Computed values

[r²SCAN+D4] orthorhombic LuHgSeBr (Cmcm): net magnetization = 0.00 Bohr magnetons per atom
[r²SCAN] tetragonal NiPd2Be3 (P4/mmm): r2SCAN resistivity of a square wire of width 8 nm at 300 K = 19.9 μΩ·cm
[r²SCAN] tetragonal PaCP (P4/nmm): ρ = 9.66 g/cm3, energy above the convex hull of competing phases = 405 meV per atom, atomisation energy per atom = 6.36 eV per atom, density of states at the Fermi level = 0.32 per eV per atom
[r²SCAN] tetragonal YCdPb (I4/mmm): atomic volume = 26.4 Å³/atom
[PBEsol, with the gap widened to HSE06's] cubic Mg2RuH6 (Fm-3m): electronic dielectric constant with a scissor shift to the HSE06 band gap = 4.7, static dielectric constant with the band gap corrected to the HSE06 value = 17.2
[r²SCAN] B20 AuBe: spectral width of the hyperbolic region = 0.00 eV, C* value in CIELAB colour space = 13, L* = 83, a* (CIE 1976 L*a*b*) = 3, b* = 12, minimum plasma energy over polarizations = 5.31 eV
[HSE06] monoclinic AgSnF7 (Cm): calculated minimum vertical gap between the valence and conduction bands = 2.51 eV
[r²SCAN] trigonal NbRh2B2 (P31): ρ = 9.40 g/cm3, atomisation energy per atom = 6.55 eV per atom, density of states at the Fermi level = 0.451 per eV per atom
[r²SCAN] Na3TeF (P63/mmc): static dielectric constant κ = 9.7
[r²SCAN] ZnIBr (C2/m): net magnetization = 0.00 Bohr magnetons per atom
[HSE06] BaSc2Si3O10 (P21/m): calculated minimum vertical gap between the valence and conduction bands = 6.88 eV
[r²SCAN] tetragonal MgIn2 (P4/mmm): net magnetization = 0.00 Bohr magnetons per atom
[r²SCAN with the coupling to phonons] cubic Na2AgSn (F-43m): Sommerfeld constant γ from r2SCAN = 5.24 mJ/(mol K²)
[r²SCAN+D4] monoclinic AlNbO4 (C2/m): net magnetization = 0.00 Bohr magnetons per atom
[LDA] OsAl (Pm-3m): 1/α at 30.4 nm (TDDFT) = 34.0 nm, 1/α at 58.4 nm (TDDFT) = 7.5 nm, TDDFT reflectance at 30.4 nm = 0.66 %, TDDFT reflectance at 58.4 nm = 32.9 %
[r²SCAN] cubic NaHgBi (F-43m): net magnetization = 0.00 Bohr magnetons per atom
[r²SCAN] monoclinic antimony pentoxide (Sb2O5) (C2/c): atomic volume = 11.5 Å³/atom; vs experimental value: volume = 11.37 Å³/atom (diffraction)
[r²SCAN] monoclinic FeRuP8 (C2): ρ = 4.53 g/cm3, energy above the convex hull of competing phases = 43 meV per atom, atomisation energy per atom = 4.20 eV per atom
[HSE06+D3] Ba4SbTe2F7 (P3m1): calculated E_gap = 1.54 eV
[r²SCAN+rVV10] trigonal CsHgBrCl2 (P3221): net magnetization = 0.00 Bohr magnetons per atom
[HSE06] monoclinic K2S2O5 (P21/m): calculated E_gap = 4.78 eV
[an independent-particle absorption spectrum (r²SCAN, shifted to HSE06's gap)] tetragonal KCuO (I4/mmm): electronic contribution to the relative permittivity at the independent-particle level = 3.52, Abbe number = 11.8, polarization anisotropy of the absorption onset = 0.62 eV, calculated absorption onset relative to the band gap = 0.20 eV
[r²SCAN+rVV10] monoclinic RbGeCl2F (Cm): ρ = 2.99 g/cm3, energy above the convex hull of competing phases = 77 meV per atom, atomisation energy per atom = 3.56 eV per atom
[HSE06, on the structure from r²SCAN] Zn2(HPO3)2·5H2O (P-1): ε_∞ (HSE06) = 2.28